r²SCAN predicts that Ga5Sc3O12 (space group Cm) has a bulk elastic modulus of 164 GPa.
r2SCAN+rVV10 predicts that full-Heusler GaZrNi2 has a bulk elastic modulus of 172 GPa.
r²SCAN gives FeCaSi (space group P4/nmm) a bulk elastic modulus of 63 GPa.
r²SCAN gives Al7Ca2 (space group R-3m) a bulk elastic modulus of 65 GPa.
r²SCAN predicts that SrCaO2 (space group Pnma) has a bulk elastic modulus of 92 GPa.
r2SCAN+U gives Mo3VO6 (space group R3) a bulk elastic modulus of 205 GPa.
r2SCAN+rVV10 gives ordered ZnTe0.2Se0.8 (space group I-4) a bulk elastic modulus of 64 GPa.
r²SCAN predicts that NdPdZn (space group P-62m) has a bulk elastic modulus of 87 GPa.
r2SCAN+rVV10 gives Ge2Te2Se (space group Fdd2) a bulk elastic modulus of 13 GPa.
r²SCAN predicts that gadolinium nickelate (GdNiO3) (space group Pnma) has a bulk elastic modulus of 191 GPa.
r2SCAN+U+rVV10 gives Mn3V2O8 (space group Cmce) a bulk elastic modulus of 115 GPa. Measurements on Mn3V2O8 (Cmce) find a bulk modulus of 116 GPa (high-pressure XRD to 12 GPa).
r²SCAN predicts that Ta3HfN6 (space group P21/m) has a bulk elastic modulus of 300 GPa.
r²SCAN predicts that GaPt2Sr3 (space group Pnma) has a bulk elastic modulus of 43 GPa.
r²SCAN predicts that CuGa2AsTe2 (space group I-4m2) has a bulk elastic modulus of 60 GPa.
r²SCAN gives NaSbSe2 (space group R-3m) a bulk elastic modulus of 40 GPa.
r2SCAN+rVV10 gives HgCa4Se5 (space group R3m) a bulk elastic modulus of 38 GPa.